First-principles data

HfZr2TiO8 [P2], N substituting for O (site 2 of 4), 1 in 32 | r2SCAN meta-GGA | lattice constant a: 5.592 Å | length of lattice vector b: 5.597 Å | cell length c: 5.905 Å | ⟨d$_{NN}$⟩ (dopant site, 3-fold coordination): 2.093 Å | change in cell volume per atom: 0.451 %
alpha-gallium oxide | PBE+D4 (remark: doubtful: it includes the strain energy of another functional's geometry) | formation enthalpy: -1.9 eV/atom; vs expt.: Ga2O3 (monoclinic, C2/m): formation enthalpy -1089.1 kJ/mol, or -2.2576 eV/atom (298 K)
RuZrSrBaO$_{6}$ [F$\bar{4}$3m] | DFT (PBE) | magnetization M: 0.2 μ_B/atom
NiMnTe$_{2}$ [R3m], ultrathin sheet, thickness 1 layer | rev-vdW-DF2 (remark: doubtful) | work function: 4.5 eV
tantalum pentoxide(010) slab [Cmmm], 6.5 Å thick film | DFT (PBEsol) | E$_{vac}$ − E$_{VBM}$: 5.6 eV
NiAs-type SnCu [P63/mmc], (10-10) surface, 10.7 Å film | DFT (PBEsol) | work function: 4.4 eV
t-hafnium oxide(100) slab, 3.6 Å thick film | DFT (PBE) | E$_{surf}$: 0.9 J/m^2
ordered Ge$_{0.25}$Si$_{0.75}$(001) slab [Cmcm], d$_{slab}$ = 5.9 Å, hydrogen termination | DFT (PBE) | z$_{max}$ − z$_{min}$ of the non-H nuclei in the slab: 3.989 Å | shortest distance between non-H atoms: 2.359 Å
perovskite potassium magnesium fluoride [Pm$\bar{3}$m], neutral missing Mg atom (v$_{Mg}$), supercell of 40 atoms | mBJ | net magnetic moment of the simulation cell (spin only): 2 Bohr magnetons | largest atomic spin magnetic moment: 0.290 Bohr magnetons
A15 SnZr$_{3}$, neutral missing Sn atom (v$_{Sn}$), supercell of 32 atoms | DFT (PBE) | N(E) within ~0.4 eV of E$_{F}$: 1.256 states/eV per atom
CaLi$_{2}$Si(110) slab [P4/mmm], 10.0 Å thick film | DFT (PBEsol) (remark: doubtful: it includes the strain energy of another functional's geometry) | E$_{surf}$: 0.5 J/m^2
B2 ruthenium aluminide [Pm$\bar{3}$m] | r2SCAN meta-GGA | N(E) within ~0.4 eV of E$_{F}$: 0.702 states/eV per atom
ordered Ta$_{0.75}$Nb$_{0.25}$C [Cmmm], neutral Nb-on-Ta antisite defect (Nb$_{Ta}$) (site 1 of 2), pure-element reservoirs, 32-atom supercell | r2SCAN+SOC (remark: doubtful: it includes the strain energy of another functional's geometry) | formation energy: 0.1 eV
ordered Ga$_{0.5}$Al$_{0.5}$P [P$\bar{4}$m2], Hg on the Ga site (Hg$_{Ga}$), site fraction 1/8 | DFT-LDA (remark: doubtful: it includes the strain energy of another functional's geometry) | ΔE$_{sub}$: 1.8 eV
CsCl-type SiRu(110) slab [Pm$\bar{3}$m], 10.3 Å thick film | DFT (PBE) | theoretical bandgap: 0.0 eV; vs expt.: bulk SiRu (P213): band gap 0.26 eV (electrical transport)
CSi3 [Cm] | GFN1-xTB (tight binding) | N(E) within ~0.4 eV of E$_{F}$: 0.112 states/eV per atom